Calculated properties

* cubic RhSbS (P2_13, no. 198), S-site Cl, Cl doping level: 25%: GGA-PBEsol calculated widest gap near the Fermi level 0.485 eV, calculated gap between filled and empty levels 0.000 eV
* trigonal Ca2Pd4InSn intermetallic (P-3m1, no. 164): GGA-PBEsol (remark: without LO-TO splitting) top optical phonon 218 cm⁻¹
* Ta2O5 (Cmmm), Ag substituting for Ta, 1 in 8: HSE calculated widest gap near the Fermi level 1.781 eV, calculated gap between filled and empty levels 0.090 eV [lab value: undoped Ta2O5 (Amm2): band gap 4.0 eV (powder, diffuse reflectance)]
* Ir2Ga9 (Pc), Si substituting for Ga (site 4 of 9), 1 in 36: r²SCAN substitution energy 0.31 eV
* hexagonal Th5Pb3 intermetallic (P6_3/mcm, no. 193), Pb-site Mg, 1/12 substitution: GGA-PBEsol substitution energy 1.70 eV
* tetragonal barium tantalum oxide (Ba2TaO4) (I4/mmm, no. 139): HSE calculated band gap 0.00 eV
* cubic lead aluminum tantalum oxide (Pb2AlTaO6) (Fm-3m, no. 225), Al-site Sc, 1/4 substitution: r²SCAN (remark: doubtful) calculated widest gap near the Fermi level 3.316 eV, calculated gap between filled and empty levels 3.316 eV
* Zr2Co3Al (P63/mmc), Pt substituting for Co, 5.56% Pt: r²SCAN lattice constant a 5.088 Å, lattice constant c 7.665 Å, mean distance from the doped site to its 12 nearest neighbours 2.747 Å, change in volume per atom 1.213 %